{"compound": "Zn2HfSnO6", "space_group": "R3", "system": "-0.5% uniaxial strain along [0001]", "method": "HSE06@PBE", "computed band gap [eV]": 4.27}
{"compound": "tetragonal Ba2ZrSnO6", "space_group": "P4/mmm, No. 123", "system": "-3% uniaxial strain along [001], other dimensions held", "method": "PBEsol", "remark": "doubtful", "harmonic mean of the directional hole effective masses [mₑ]": 1.065, "strain energy per atom [meV per atom]": 14.22}
{"compound": "8H-silicon carbide", "system": "+1.5% uniaxial strain along [11-20]", "method": "PBE", "CBM effective mass [mₑ]": 0.39, "observed": "unstrained SiC (α, P63mc): electron mass = 0.6 m_e (averaged effective mass)"}
{"compound": "spinel cadmium gallate", "method": "PBE", "average volume per atom [Å³ per atom]": 12.0}
{"compound": "NaLiNb2O6", "space_group": "R3", "method": "PBE", "CBM effective mass [mₑ]": 1.47}
{"compound": "trigonal Si3CSn2", "space_group": "P3m1, No. 156", "method": "AM05", "density of electronic states g(E) within roughly 0.2 eV on either side of the Fermi level [states/eV per atom]": 0.141}
{"compound": "cubic copper(I) chloride", "space_group": "Fm-3m, No. 225", "method": "PBEsol", "remark": "doubtful", "second-order elastic constant C12 [GPa]": 68.06, "Hill-averaged Poisson ratio": 0.435, "longitudinal sound velocity v_l (polycrystalline) [km/s]": 4.120, "observed": "CuCl (zincblende, F-43m): Poisson's ratio = 0.396 (Hill average from single-crystal stiffnesses, ultrasonic pulse), longitudinal speed of sound = 3.512 km/s (Hill average from single-crystal stiffnesses, ultrasonic pulse)"}
{"compound": "zinc-blende magnesium selenide", "system": "on the lattice of AgSe", "method": "SevenNet-0 (machine-learned potential)", "bulk modulus B_0 [GPa]": 49, "observed": "MgSe (Fm-3m): bulk modulus = 62.8 GPa (powder, energy-dispersive X-ray diffraction under pressure)"}